When Co4Nb2O9 in P-3c1 is calculated with revPBE, the theoretical minimum direct band gap is 0.11 eV.

When RbTi$_{2}$(PO$_{4}$)$_{3}$ in R-3c is calculated with r2SCAN+D4, the theoretical minimum direct band gap is 3.24 eV.

When Be$_{4}$Si$_{2}$O$_{7}$(OH)$_{2}$ in Cmc2$_{1}$ is calculated with HSE06+D3, the aggregate shear modulus is 81.4 GPa, the aggregate Young's modulus is 179 GPa, the Poisson coefficient ν in the isotropic approximation is 0.102, the second-order elastic constant C$_{11}$ is 225 GPa, the second-order elastic constant C$_{12}$ is 5.4 GPa and the second-order elastic constant C$_{13}$ is 22.7 GPa.

When dichromium nitride in P-31m is calculated with PBEsol, the a-axis length is 4.721 Å and the unit cell dimension c is 4.355 Å. Experimentally, Cr2N (P-31m) has a = 4.75, c = 4.43 Å.

We ran BLYP on hcp dysprosium and found that its V/N is 32.9 Å^3/atom. In experiments on Dy (P63/mmc), the volume is 31.52 Å³/atom (diffraction).

When molybdenum tribromide in Pmmn is calculated with RPBE (remark: it relaxed far from the starting structure; in its own antiferromagnetic order), the net magnetic moment μ is 0.00 μB per atom.

We ran MS2 on chromite (FeCr$_{2}$O$_{4}$) and found that its theoretical minimum direct band gap is 1.13 eV. As measured, FeCr2O4 (Fddd) has a band gap of 2.5 eV (single crystal, 10 K, optical conductivity onset from reflectivity).

We ran optB86b-vdW on B1 lead telluride and found that its V/N is 34.4 Å^3/atom. As measured, PbTe (Fm-3m) has a volume of 33.61 Å³/atom (298 K, diffraction).

We ran HSE06+D3 on B2 ScIr in Pm-3m and found that its net magnetic moment μ is 0.00 μB per atom.

We ran HSE06+D3 on Ba$_{3}$Ta$_{2}$Se$_{9}$ in P2$_{1}$/c and found that its a-axis length is 7.222 Å, its lattice parameter b is 12.114 Å, its unit cell dimension c is 17.342 Å and its beta is 97.53 degrees. Experimentally, Ba3Ta2Se9 (P21/c) has a = 7.358, b = 12.374, c = 17.593 Å (monoclinic Ba3TM2Se9 type, 273 K, single-crystal XRD, on the paper's own axes).

We ran vdW-DF3-opt2 on strontium nitrate in Pa-3 and found that its aggregate shear modulus is 14.0 GPa, its aggregate Young's modulus is 37.5 GPa, its Poisson coefficient ν in the isotropic approximation is 0.334, its second-order elastic constant C$_{11}$ is 48.5 GPa, its second-order elastic constant C$_{12}$ is 32.1 GPa and its second-order elastic constant C$_{13}$ is 32.1 GPa. As measured, Sr(NO3)2 (Pa-3) has a shear modulus of 11.5 GPa (293 K, Hill average of single-crystal elastic constants), a Young's modulus of 30.9 GPa (293 K, Hill average of single-crystal elastic constants), a Poisson's ratio of 0.347 (293 K, Hill average of single-crystal elastic constants), a C11 of 42.55 GPa (293 K, ultrasonic) and a C12 of 29.21 GPa (cubic, single crystal, 293 K).

We ran PBE0 on barium nickel fluoride in Cmc2$_{1}$ and found that its formation energy is -3.29 eV atom⁻¹.